Computed values

compound & symmetry & case & functional & remark & result & lab value \\
\hline
full-Heusler MnCo$_{2}$Al & - & - & DFT-PBEsol & - & unit cell dimension a 5.624 Å; ρ 7.460 g/cc; mean nearest-neighbour distance 2.435 Å; mean Co–neighbor distance (8 nearest neighbors) 2.435 Å & a = 5.754 Å (polycrystal, X-ray diffraction) \\
Ta$_{2}$Mo$_{5}$ & R$\bar{3}$m, #166 & - & DFT-r2SCAN & - & unit cell dimension a 4.503 Å; c-axis lattice parameter 19.39 Å & - \\
Ge$_{5}$Si$_{4}$C & Imm2, #44 & - & DFT-r2SCAN & - & unit cell dimension a 3.760 Å; cell length b 3.802 Å; c-axis lattice parameter 26.85 Å & - \\
BaRh$_{2}$In$_{9}$ & P6/mmm, #191 & cadmium on the indium site (10-fold site), 1 of 18 replaced & DFT-r2SCAN & - & unit cell dimension a 8.891 Å; c-axis lattice parameter 4.292 Å; mean dopant–neighbour distance over the 10 closest atoms 3.143 Å; lattice volume change on a per-atom basis -0.363 % & - \\
ZrTiSe4 & P2/m & Bi substituting for Se (next to 2 Ti and 1 Zr), 12.5% Bi & r²SCAN+D3(BJ) & - & unit cell dimension a 6.236 Å; cell length b 3.669 Å; c-axis lattice parameter 6.330 Å; mean dopant–neighbour distance over the 3 closest atoms 2.960 Å; lattice volume change on a per-atom basis 1.946 % & - \\
ZrTiPd$_{2}$Cu$_{2}$In$_{2}$ & P$\bar{4}$m2, #115 & hafnium on the zirconium site, 1 of 4 replaced & DFT-r2SCAN & - & unit cell dimension a 4.513 Å; c-axis lattice parameter 6.435 Å; mean dopant–neighbour distance over the 14 closest atoms 2.971 Å; lattice volume change on a per-atom basis -0.213 % & - \\
Cd$_{2}$Hg$_{2}$SSe$_{3}$ & R3m, #160 & - & DFT-r2SCAN & - & unit cell dimension a 4.315 Å; c-axis lattice parameter 42.27 Å & - \\
InGa$_{2}$As$_{3}$ & P31m, #157 & sulfur on the arsenic site (next to 4 Ga), 1 of 18 replaced & DFT-r2SCAN & - & unit cell dimension a 7.142 Å; c-axis lattice parameter 6.723 Å & - \\
NiFe & - & (110) film, about 10 Å thick ({110} on the underlying cubic axes) & DFT-PBEsol & - & unit cell dimension a 4.317 Å; cell length b 4.317 Å; mean nearest-neighbour distance 2.405 Å; thickness between the outermost atoms 8.508 Å & - \\
Hf$_{5}$Ti$_{2}$C$_{3}$N$_{4}$ & R3m, #160 & zirconium on the hafnium site (site 5 of 5), 6.67% Zr-doped & DFT-r2SCAN & - & unit cell dimension a 3.188 Å; c-axis lattice parameter 54.40 Å; mean dopant–neighbour distance over the 6 closest atoms 2.309 Å; lattice volume change on a per-atom basis 0.204 % & - \\
InGa3P3Sb & P3m1 & Mg substituting for Ga (next to 1 P and 3 Sb), 1 in 12 & DFT-r2SCAN & - & unit cell dimension a 4.023 Å; c-axis lattice parameter 13.56 Å; mean dopant–neighbour distance over the 4 closest atoms 2.617 Å; lattice volume change on a per-atom basis 0.245 % & - \\
Hf$_{2}$Zr$_{2}$N$_{3}$ & Cm, #8 & - & DFT-PBEsol & - & unit cell dimension a 5.515 Å; cell length b 3.184 Å; c-axis lattice parameter 21.20 Å & - \\
wolframite-type GaTaO4 & P2/c & La substituting for Ta, 1 in 8 & DFT-HSE06 & - & unit cell dimension a 4.649 Å; cell length b 5.603 Å; c-axis lattice parameter 5.023 Å; mean dopant–neighbour distance over the 6 closest atoms 2.352 Å; lattice volume change on a per-atom basis 2.922 % & - \\
BaYCuNiO$_{5}$ & P4mm, #99 & silver on the copper site, 1 of 4 replaced & DFT-r2SCAN & - & unit cell dimension a 3.868 Å; c-axis lattice parameter 7.527 Å; mean dopant–neighbour distance over the 5 closest atoms 2.107 Å; lattice volume change on a per-atom basis 3.033 % & - \\
La2CuZn4Ga3 & P2 & - & DFT-r2SCAN & - & unit cell dimension a 6.074 Å; cell length b 10.43 Å; c-axis lattice parameter 9.565 Å & - \\
beta-CuAlCl$_{4}$ & - & bromine on the chlorine site (site 1 of 4), 1 of 16 replaced & DFT-r2SCAN & - & unit cell dimension a 12.86 Å; cell length b 7.672 Å; c-axis lattice parameter 6.122 Å; mean dopant–neighbour distance over the 2 closest atoms 2.366 Å; lattice volume change on a per-atom basis 2.148 % & - \\
Cd$_{3}$ZnSTe$_{3}$ & Amm2, #38 & - & DFT-PBEsol & - & unit cell dimension a 4.377 Å; cell length b 8.871 Å; c-axis lattice parameter 12.41 Å; ρ 5.635 g/cc; mean nearest-neighbour distance 2.625 Å; mean Te–neighbor distance (4 nearest neighbors) 2.757 Å & - \\
WTi$_{2}$Al$_{3}$ & Amm2, #38 & - & DFT-r2SCAN & - & unit cell dimension a 4.017 Å; cell length b 3.767 Å; c-axis lattice parameter 12.40 Å; ρ 6.381 g/cc; mean nearest-neighbour distance 2.752 Å; mean W–neighbor distance (12 nearest neighbors) 2.797 Å & - \\
Y$_{3}$Au$_{5}$ & P$\bar{6}$2m, #189 & - & DFT-r2SCAN & - & unit cell dimension a 7.371 Å; c-axis lattice parameter 3.758 Å; ρ 11.75 g/cc; mean nearest-neighbour distance 2.933 Å; closest atom–atom distance 2.910 Å & - \\
Rb$_{4}$IrO$_{4}$ & I4/m, #87 & - & DFT-HSE06 & not the ground state & unit cell dimension a 8.320 Å; c-axis lattice parameter 5.628 Å; ρ 5.098 g/cc; mean nearest-neighbour distance 2.266 Å; closest atom–atom distance 1.908 Å & - \\
Au3Cu & Pm-3m & Fe substituting for Cu, 1 in 8 & DFT-r2SCAN & - & unit cell dimension a 4.017 Å; mean dopant–neighbour distance over the 12 closest atoms 2.842 Å; lattice volume change on a per-atom basis 0.346 % & - \\
InGa$_{2}$AlAs$_{4}$ & Pmm2, #25 & cadmium on the indium site, 1 of 4 replaced & DFT-r2SCAN & - & unit cell dimension a 4.058 Å; cell length b 8.109 Å; c-axis lattice parameter 11.71 Å; mean dopant–neighbour distance over the 4 closest atoms 2.618 Å; lattice volume change on a per-atom basis -0.207 % & - \\
RuPtNi2 & P4/mmm & Fe substituting for Pt, 1 in 8 & DFT-r2SCAN & - & unit cell dimension a 2.626 Å; c-axis lattice parameter 7.191 Å; mean dopant–neighbour distance over the 12 closest atoms 2.595 Å; lattice volume change on a per-atom basis -0.690 % & - \\
HfFeIr2Co2Ga2 & P-4m2 & - & DFT-PBEsol & - & unit cell dimension a 4.012 Å; c-axis lattice parameter 6.627 Å; ρ 13.64 g/cc; mean nearest-neighbour distance 2.550 Å; mean Co–neighbor distance (13 nearest neighbors) 2.711 Å & - \\